Calculated properties

Formula	Space group	System	Theory	Remark	Result	experiment
Ba₂CoCuN	P4/mmm	-	PET-OMat-S (machine-learned potential)	-	bulk modulus 57 GPa	-
Cd5ZnSe4Te2	P3m1	-	PET-OMat-S+D3(BJ) (machine-learned potential)	-	G_Hill 13.86 GPa; isotropic Young's modulus in the Voigt–Reuss–Hill (VRH) scheme 37.82 GPa; elastic tensor component C11 63.19 GPa; elastic tensor component C12 38.14 GPa; elastic tensor component C13 33.53 GPa; elastic tensor component C33 82.01 GPa	-
ordered Si₀.₂Ge₀.₈	R3̄m	+2% (112̄0) biaxial strain	DFT (r2SCAN)	-	cell volume per atom 22.9 Å³/atom	-
AgYPo₂	Fd3̄m	-	DFT (LDA)	-	m_h* (harmonic average over directions) 0.308 m0	-
NaAlAs	C2/m	on the lattice of NaInAs	TM	-	calculated energy band gap 0.00 eV	-
Y4Pt4GaSn	P4/mnc	-	DFT-PBEsol	-	calculated energy band gap 0.00 eV	-
Cu₃AsSe₄	Pmn2₁	-	hybrid DFT (HSE06)	-	calculated energy band gap 0.00 eV	Cu3AsSe4 (I-42m): band gap 0.88 eV (298 K)
MnCo₇	Fm3̄m	-	OFR2	doubtful: it includes the strain energy of another functional's geometry	formation energy per atom 0.03 eV atom⁻¹	-
Ti₄CoAl₃	Cm	+0.5% (001) biaxial strain	DFT (r2SCAN)	-	lattice constant a 10.58 Å; lattice parameter b 3.038 Å; unit-cell edge length c 9.083 Å; volumetric mass density 4.461 g/cc; average nearest-neighbor distance ⟨d_NN⟩ 2.615 Å; minimum first-shell coordination distance d_min of Al 2.551 Å	-
Ti₂Rh₃	Immm	-	DFT (r2SCAN)	-	formation energy per atom -0.76 eV atom⁻¹	-
ordered Pd₅Se₀.₅S₃.₅	P1	uniaxially strained by +1% along [010]	DFT (r2SCAN)	-	DOS within ~0.4 eV of E_F 0.420 states/eV per atom; energy relative to the unstrained structure 0.478 meV per atom; σ_uniaxial (tensile > 0) 0.901 GPa	-
C₄H₅N₃O₅	P1̄	under an applied pressure of 3 GPa	r²SCAN+D3(BJ)	-	calculated direct gap E_g,dir 2.713 eV	-
Hf₂MoPb	P4/mmm	-	DFT (r2SCAN)	-	volumetric mass density 13.49 g/cc; average nearest-neighbor distance ⟨d_NN⟩ 2.943 Å; lattice constant a 3.530 Å; unit-cell edge length c 6.522 Å; average Pb-site bond length (14 nearest neighbors) 3.227 Å	-
Fe₃Si₂	R3̄m	-1.5% (0001) biaxial strain	DFT-PBEsol	-	lattice constant a 4.761 Å; unit-cell edge length c 18.09 Å; volumetric mass density 6.274 g/cc; average nearest-neighbor distance ⟨d_NN⟩ 2.363 Å; minimum first-shell coordination distance d_min of Si 2.357 Å; maximum first-shell Si–neighbour separation r_max 2.446 Å	-
Fe₅Pt₂PdNi₂	P4/mmm	-1.2% (100) biaxial strain	DFT-PBEsol	doubtful	energy relative to the unstrained structure 5.013 meV per atom	-
ramsdellite-type titania	-	+2.4% strain along [001], no Poisson relaxation	SCAN0	-	calculated direct gap E_g,dir 5.305 eV	unstrained TiO2 (anatase, I41/amd): smallest direct gap 3.98 eV (experiment quoted from earlier work)